DFT results

We ran DFT-PBEsol on SnSi2 (space group P-3m1, #164) (lattice fixed to that of GeSi2) and found that its computed bandgap is 0.00 eV.

When AlBNSb (space group Cm, #8) is calculated with r²SCAN+rVV10, the average volume per atom is 15.7 Å3/atom.

When VTiS4 (space group P-3m1, #164) (lattice fixed to that of TiSnS4) is calculated with DFT-PBE, the max. atomic spin moment m_s is 1.148 μB.

When Ge2Sc2Te5 (space group P-3m1, #164) (+2.4% isotropic strain within the (0001) plane) is calculated with HSEsol, the computed bandgap is 1.06 eV.

When AlGa3N3Sb (space group P3m1, #156) is calculated with DFT (LDA), the density of states within about 0.2 eV of the Fermi energy is 0.153 states/eV per atom.

When Au2NaCs (space group P4/mmm, #123) is calculated with DFT-PBE, the elastic stiffness c33 is 46.11 GPa and the elastic stiffness c44 is 7.77 GPa.

We ran PET-OMAD-S (machine-learned potential) on Al2CS (space group R3m, #160) (uniaxial [1-100] strain of -0.5%) (remark: without LO-TO splitting) and found that its top zone-centre optical mode is 727 cm⁻¹.

When diamond (C) is calculated with LAK, the average volume per atom is 5.7 Å3/atom. In experiments on it, the volume is 5.67 Å³/atom (283 K, diffraction).

When ZrMgN2 (space group R-3m, #166) is calculated with DFT-PBE, the ρ is 5.141 g/cc, the average nearest-neighbor distance ⟨d_NN⟩ is 2.247 Å, the unit-cell edge length a is 3.225 Å, the c lattice constant is 15.44 Å and the average Mg-site bond length (6 nearest neighbors) is 2.298 Å.

We ran rVV10 on PbMgSeTe (space group R3m) and found that its directionally averaged hole effective mass (harmonic mean) is 0.374 m0, its Hill shear modulus is 9.68 GPa, its E_Hill is 26.52 GPa, its elastic stiffness c11 is 46.66 GPa and its elastic stiffness c12 is 27.40 GPa.

We ran MS2 on SbAlP2 (space group P-4m2, #115) and found that its average volume per atom is 24.5 Å3/atom.

We ran DFT-PBEsol on ZrHf2Lu (space group Pmm2, #25) and found that its density of states within about 0.2 eV of the Fermi energy is 0.781 states/eV per atom, its ⟨v_F⟩ is 2.859 10⁵ m/s, its Hill shear modulus is 55.34 GPa, its E_Hill is 138.0 GPa, its ν_H is 0.247 and its speed of sound (longitudinal, polycrystalline) is 3.817 km s⁻¹.

When InSc2N3 (space group P-3m1, #164) (+2% (10-10) biaxial strain, out-of-plane dimension fixed) is calculated with PET-OMAD-S (machine-learned potential), the E_strain is 12.67 meV atom⁻¹ and the average in-plane stress (tensile positive) is 8.363 GPa.

When rutile CuF2 (space group P4_2/mnm, #136) is calculated with hybrid DFT (HSE06), the computed bandgap is 0.00 eV.

When alpha-MnS is calculated with DFT-PBE (remark: not the ground state), the unit-cell edge length a is 5.083 Å. Experiment gives it a = 5.225 Å (NaCl-type).

When antifluorite Na2S (space group Fm-3m) (+0.5% biaxial strain in the (001) plane) is calculated with PBE+D3(BJ), the E_strain is 0.137 meV atom⁻¹ and the average in-plane stress (tensile positive) is 0.319 GPa.

When AlBa2NbO6 (space group P4/mmm) is calculated with DFT-PBEsol (remark: doubtful), the directionally averaged hole effective mass (harmonic mean) is 1.454 m0.

When Sn3CaBa2O9 (space group Cmmm, #65) is calculated with DFT (r2SCAN) (remark: doubtful), the directionally averaged hole effective mass (harmonic mean) is 1.053 m0.

When HfTi3O8 (space group P2/m) (-0.5% biaxial strain in the (100) plane) is calculated with DFT (LDA), the longest O bond length in the first coordination shell is 2.066 Å and the strain component in the direction normal to (100) is 0.656 %.

We ran DFT (r2SCAN) on CeAsP (space group P4/nmm, #129) (remark: doubtful: it includes the strain energy of another functional's geometry) and found that its enthalpy of formation is -1.14 eV/atom.

We ran DFT (r2SCAN) on Ba2SnTiO6 (space group P4mm) and found that its computed bandgap is 2.59 eV.

When Mo2SSe2Te (space group P3m1) (P3m1 order with 27% unlike pairs) is calculated with PBE+D3(BJ), the enthalpy of formation is -0.64 eV/atom.

We ran DFT-PBE on PdBa4O6 (space group R-3c, #167) (+2.4% (10-10) biaxial strain, out-of-plane dimension fixed) (remark: doubtful) and found that its conduction-band effective mass is 2.37 m0.

When SnSiO4 (space group Cmmm, #65) (applied [100]–[010] shear of +4.5%) is calculated with PET-OMat-S (machine-learned potential) (remark: without LO-TO splitting), the top zone-centre optical mode is 792 cm⁻¹.